crystal  symmetry  system  functional  remark  result  experiment
HfSnS4  P-4m2  -  PBE  -  formation energy -0.73 eV per atom  -
Na3Li3P2  Pmmm  -  MACE-MPA-0 (machine-learned potential)  -  lowest optical phonon at the zone centre (negative if imaginary) -62.04 cm⁻¹  -
NaCl-type YSe  -  -  PBEsol  -  bulk modulus 88 GPa  bulk modulus = 82 GPa (powder, high-pressure energy-dispersive XRD)
FeB  I41/amd  -  PBE  -  magnetic moment 0.69 μB per atom  FeB (FeB type, Pnma): saturation moment per atom = 0.56 μB (bulk magnetic measurements)
LiScZr2O6  C2/m  -  LDA  -  electron effective mass 2.32 electron masses  -
tetragonal BiOCl  -  +3% uniaxial strain along [110]  HSE06@PBE  -  computed smallest direct gap 3.823 eV  unstrained BiOCl (P4/nmm): smallest direct gap = 3.5 eV (298 K, optical absorption)
YGaAlN3  P3m1  on the lattice of YScAlN3  PBE  -  mean distance to the nearest neighbour 2.215 Å; mean distance from the Ga site to its 6 nearest neighbours 2.236 Å  -
Be2YNbSi2  P-3m1  +2% biaxial strain in the (0001) plane, other dimensions held  PBEsol  -  mean distance to the nearest neighbour 2.405 Å; shortest distance from Y to its first shell of neighbours 2.944 Å; longest distance from Y to its first shell of neighbours 3.021 Å  -
L10 PdMn  P4/mmm  -  PBEsol  not the ground state  magnetic moment 2.19 μB per atom  -
NaZnSb  P4/nmm  -  PET-OMat-S (machine-learned potential)  -  formation energy -0.30 eV per atom  -
Fe4O3F5  Amm2  -0.75% uniaxial strain along [010]  SevenNet-l3i5 (machine-learned potential)  -  energy relative to the unstrained cell 0.264 meV/atom; uniaxial stress, positive in tension -0.989 GPa  -
WMo3S8  Pmm2  +2.4% biaxial strain in the (001) plane  PBE+D3(BJ)  -  lattice constant a 3.225 Å; lattice constant b 12.38 Å; lattice constant c 5.421 Å; density 5.588 g/cm³; mean distance to the nearest neighbour 2.395 Å; shortest distance from Mo to its first shell of neighbours 2.394 Å  -
AuLiBrI  P3m1  -  LDA  -  hole mass (harmonic mean over directions) 0.581 m_e  -
GaAl4P4As  R3m  -  GFN1-xTB (tight binding)  -  volume 21.6 Å³ per atom  -
MnFePd3Pt3  P2/m  on the lattice of MnFePd3Ni3  PBEsol  -  density of states within about 0.2 eV of the Fermi level 0.770 states/eV per atom; spin polarisation near the Fermi level -5.48 %; largest spin moment on one atom 3.497 μB  -
InGaP2  P-4m2  -  MS2  -  volume 22.7 Å³ per atom  -